DFT results

Formula & Symmetry & Case & Method & Remark & Result & measured \\
\hline
SrRh2Sn2 & Fmmm & - & r2SCAN & - & V/N 22.7 A^3/atom & - \\
ordered BaMnSn₀.₇₅Ge₀.₂₅ & I4mm, no. 107 & - & r2SCAN & not the ground state & shear sound speed (polycrystalline) 2.019 km/s; elastic-constant Debye temperature TD 212.7 K & - \\
CsKPdI2Cl2 & P2/m & - & HSE06 & - & mass per unit volume 3.647 g/cm^3; mean NN distance 2.730 Å; length of lattice vector a 7.460 Å; b lattice parameter 4.640 Å; cell length c 8.122 Å; ∠(a, c) of the conventional cell 102.4 ° & - \\
MgCdPd3Si & R3m & +1.6% uniaxial strain along [1-100] & HSE06 & - & V/N 16.3 A^3/atom & - \\
Zr₂TaC₃ & P3̄m1, no. 164 & - & MS0 & - & density of states N(E) averaged over approximately EF ± 0.2 eV 0.233 states/eV per atom & - \\
HgS & P63mc & on the lattice of HgSe & PBEsol & - & calculated band-gap energy 0.00 eV & unstrained HgS (P3221): band gap 2.0 eV \\
BeZnTe₂ & Pmn2₁, no. 31 & - & PBEsol & - & V/N 24.9 A^3/atom & - \\
Ag2Sb & Fm-3m & - & MACE-MPA-0 (machine-learned potential) & - & V/N 23.8 A^3/atom & - \\
scandium oxysulfide (Sc₂O₂S) & P3̄m1, no. 164 & +3% biaxial strain in the (0001) plane & MACE-MPA-0+D3(BJ) (machine-learned potential) & - & V/N 13.9 A^3/atom & unstrained Sc2O2S (P63/mmc): volume 13.43 Å³/atom (diffraction) \\
Ba₂Ag₂SeTeF₂ & P4mm, no. 99 & - & PBEsol+D3(BJ) & - & V/N 21.6 A^3/atom & - \\
smithsonite (zinc carbonate) & R3̄c, no. 167 & - & PBEsol & - & formation energy from the elements -1.50 eV atom⁻¹ & formation enthalpy -812.78 kJ/mol (298.15 K) \\
GeSi₁₀C & P3m1, no. 156 & -3% biaxial strain in the (0001) plane & MACE-MPA-0 (machine-learned potential) & - & elastic strain energy 18.52 meV/atom; average in-plane normal stress (+ tensile, − compressive) -5.217 GPa & - \\
GaB₃N₂Sb₂ & Imm2, no. 44 & - & PET-OMat-S (machine-learned potential) & doubtful: it includes the strain energy of another functional's geometry & formation energy from the elements 0.45 eV atom⁻¹ & - \\
SnSi₅ & I4̄m2, no. 119 & - & WC & doubtful: the gap is so narrow that the bands may be inverted & conduction-band effective mass 0.28 m_e & - \\
LaNi₃Cu₂ & P6/mmm, no. 191 & -2.4% biaxial strain in the (0001) plane & optB88-vdW & - & density of states N(E) averaged over approximately EF ± 0.2 eV 0.590 states/eV per atom; elastic strain energy 13.46 meV/atom; average in-plane normal stress (+ tensile, − compressive) -6.195 GPa & - \\
EuAg₄Sb₂ & R3̄m, no. 166 & - & r2SCAN & - & density of states N(E) averaged over approximately EF ± 0.2 eV 0.394 states/eV per atom; spin polarisation of the electronic states near the Fermi level 65.24 %; largest local magnetic moment (spin contribution) 6.911 μ_B & - \\
SrCo₂GeP & I4mm, no. 107 & - & PBEsol & - & bulk modulus B 80 GPa & - \\
Sn2Sb2Te5 & P-3m1 & - & PBEsol & - & calculated direct band gap 0.236 eV & - \\
KBiIn₂I₅Cl & P1, no. 1 & - & r²SCAN+SOC & doubtful: it includes the strain energy of another functional's geometry & formation energy from the elements -0.90 eV atom⁻¹ & - \\
PbGe₂Si₂ & Imm2, no. 44 & - & HISS & doubtful & calculated band-gap energy 0.46 eV & - \\
Mg₅VO₆ & C2/m, no. 12 & - & r2SCAN & - & V/N 9.4 A^3/atom & - \\
MoVTe₄ & P6̄m2, no. 187 & -4.5% uniaxial strain along [1-100] & LDA & - & total magnetic moment per atom 0.16 μ_B/atom & - \\
LiBa4AgC2O10 & I-42m & - & HSE06 & - & lowest optical phonon frequency at Γ (imaginary shown as negative) 30.71 cm⁻¹ & - \\
Tl3In2Cl2Br3 & Cm & - & PBEsol & - & G_Hill 6.72 GPa; E_Hill 18.26 GPa; max. Γ phonon freq. (computed cell) 127.3 cm⁻¹; Poisson's ratio from the Hill-averaged bulk and shear moduli 0.359; polycrystalline longitudinal sound velocity 2.306 km/s; shear sound speed (polycrystalline) 1.082 km/s & - \\